First-principles data

NbTa₃TiC₅ (space group Imm2, orthorhombic) was studied in PBE, where its maximum first-shell bond length around tantalum equals 2.242 Å.
Within PBEsol+D3, Ga2TeSe (space group P-6m2) (at 2 GPa) is found to have a calculated Eg (direct) of 0.215 eV. In experiments on GaTe0.5Se0.5 (alloy, monoclinic, C2/m), the band gap is 1.8 eV (nanostructure, photoluminescence).
Within PBE, ZrHf₂BC₂ (space group P3m1, trigonal) (ε_[0001] = +1%, uniaxial) is found to have an average strain perpendicular to the loading direction of -0.246 %.
Within PBE, GaAl2BBi4 (space group P3m1) is found to have a volumetric mass density of 6.668 g/cm3, a mean distance to the closest neighbouring atom of 2.641 Å, a lattice constant a of 4.376 Å, a lattice parameter c of 14.57 Å and a mean radius of the first coordination shell around the bismuth site of 2.693 Å.
PbO-type iron monotelluride was studied in rev-vdW-DF2, where its total magnetic moment per atom equals 0.98 μB per atom.
rutile vanadium(IV) oxide (under biaxial strain of +2% in the (001) plane, other dimensions fixed) was studied in PBEsol (remark: doubtful), where its E_strain equals 12.08 meV atom⁻¹.
antifluorite lithium sulphide (space group Fm-3m, cubic) (+1% (001) biaxial strain) was studied in AM05, where its volume equals 15.7 Å³ per atom. As measured, unstrained Li2S (Fm-3m) has a volume of 15.62 Å³/atom (diffraction).
Within SCAN, BST 50/50 (space group P4mm, tetragonal) (+1.6% [110] uniaxial strain, lateral dimensions fixed) is found to have a calculated Eg (direct) of 2.574 eV. As measured, BaSrTi2O6 (alloy, Pm-3m) has a smallest direct gap of 3.96 eV (film, optical transmittance).
InPd₂Ni (space group F-43m, cubic) (under 6 GPa pressure) was studied in PBE, where its electronic DOS in a window of about ±0.2 eV centered on the Fermi energy equals 0.545 states/eV per atom and its average vF equals 4.958 10⁵ m/s.
Mo₂Nb (space group I4/mmm, tetragonal) was studied in optB88-vdW, where its formation energy equals -0.10 eV/atom.
Within SevenNet-l3i5 (machine-learned potential), AlGaYN₃ (space group P2₁, monoclinic) is found to have a formation energy of -1.13 eV/atom.
Within GW (G0W0@PBE), 4H-carborundum (ε_[1-100] = +0.8%, uniaxial) is found to have a calculated band gap of 3.03 eV. When unstrained SiC (4H, P63mc) is measured, the band gap is 3.3 eV (approximate).
A freestanding sheet of thallium gallium sulfide (-1% in-plane biaxial strain) was studied in HSE06@PBE, where its calculated Eg (direct) equals 2.131 eV.
Within SevenNet-0 (machine-learned potential), Mg4Zn4S5Se3 (space group R3m) is found to have a volume of 23.0 Å³ per atom.
Within MACE-MPA-0 (machine-learned potential), Al₄Cu₃Ni₅ (space group P3m1, trigonal) is found to have a volume of 11.9 Å³ per atom.
A freestanding sheet of gallium(II) selenide (εxx = +1.5%, other strain components zero, x ∥ shortest lattice vector) was studied in PBEsol, where its electron effective mass equals 0.15 m_e.
Within PBE, Zn₂SrSb₂ (space group P-3m1, trigonal) (under 1 GPa pressure) (remark: doubtful) is found to have an electronic DOS in a window of about ±0.2 eV centered on the Fermi energy of 0.038 states/eV per atom.
RhSr₄SbO₈ (space group C2/m, monoclinic) was studied in PBEsol, where its shortest Sb–neighbor distance in the first coordination shell equals 1.973 Å and its maximum first-shell bond length around antimony equals 2.001 Å.
Within PET-OMat-S (machine-learned potential), SnRh₄As (space group R-3m, rhombohedral) (remark: without LO-TO splitting) is found to have an ω_max(Γ) of 272 cm^-1.
Within PBE+D3(BJ), InGaS2 (space group P-6m2) (+3% uniaxial strain along [0001], other dimensions held) is found to have a lowest zone-centre optic mode frequency (negative when imaginary) of 23.98 cm^-1.
Within PBEsol, Co2Pd2SiGe (space group P3m1) (-2.25% uniaxial strain along [0001]) is found to have a volume of 12.6 Å³ per atom.
Zr2TiSSe5 (space group Cm) (at 4 GPa) was studied in PBE+D3(BJ), where its volume equals 20.9 Å³ per atom.
SnTaS₄ (space group Cmmm, orthorhombic) was studied in PBE, where its volume equals 23.1 Å³ per atom.
Within PBE+D3(BJ), 1T'-tantalum(IV) telluride (space group C2/m, monoclinic) (ε_[100] = -2%, uniaxial) is found to have a lattice constant a of 14.21 Å, a unit cell dimension b of 3.628 Å, a lattice parameter c of 9.258 Å, a volumetric mass density of 9.678 g/cm3, a mean distance to the closest neighbouring atom of 2.736 Å and a shortest Ta–neighbor distance in the first coordination shell of 2.669 Å. As measured, TaTe2 (C2/m) has a = 14.76, b = 3.63, c = 9.32 Å (X-ray diffraction at room temperature, on the paper's own axes). As measured, unstrained TaTe2 (C2/m) has a density of 9.4 g/cm³.